| crystal | space group | system | theory | remark | result | experiment |
|---|---|---|---|---|---|---|
| monoclinic PdAg3Cu2Sn2 | Pm | (100) in-plane biaxial strain of +0.5% | PET-MAD-S 1.6 (machine-learned potential) | - | volume 16.9 Å³ per atom | - |
| cubic perovskite CsCdF3 | Pm-3m | +1% biaxial strain in the (001) plane | HSE06@PBE | - | calculated smallest direct gap 6.526 eV | - |
| monoclinic GeSi2N4 | Cc | uniaxial strain ∥ [010]: +1%, transverse dimensions constant | GFN1-xTB (tight binding) | - | calculated band gap 3.38 eV | - |
| CdHgSTe | P3m1 | -1.5% biaxial strain in the (0001) plane | Stillinger-Weber (force field) | without LO-TO splitting | highest zone-center phonon frequency 336 cm⁻¹ | - |
| cubic Li3Cd | Fm-3m | - | GGA-PBEsol | - | volume 17.8 Å³ per atom | - |
| Te | Pm-3m | +1.5% biaxial strain in the (110) plane | GGA-PBEsol | - | volume 31.5 Å³ per atom | unstrained Te (P3121): volume 33.94 Å³/atom (diffraction) |
| La2PtAu | Amm2 | +3.6% shear strain between [010] and [100] | GGA-PBEsol | - | density of states within about 0.2 eV of the Fermi level 0.814 states/eV per atom; energy relative to the unstrained cell 3.229 meV/atom; shear stress 1.117 GPa | - |
| hexagonal GaAlBAs3 | P63mc | - | PBE+D3(BJ) | - | density of states within about 0.4 eV of the Fermi level 0.361 states/eV per atom | - |
| rhombohedral In2AlGaO6 | R3 | (0001) in-plane biaxial strain of -3% | GLLB-SC | - | mean electron effective mass 0.30 electron masses | - |
| trigonal Y2LuScO6 | P3m1 | ordered P3m1 structure with 40% unlike-atom pairs | SevenNet-l3i5 (machine-learned potential) | - | energy relative to the P3m1 order with 20% unlike pairs -4.579 meV/atom | - |
| rhombohedral NiAl | R-3m | uniaxially strained by +1.6% along [1-100] | MEAM (force field) | - | energy relative to the unstrained cell 0.841 meV/atom; uniaxial stress, positive in tension 1.214 GPa | - |
| C15 YAl2 | - | (001) in-plane biaxial strain of +0.5% | GGA-PBEsol | - | volume 20.0 Å³ per atom | - |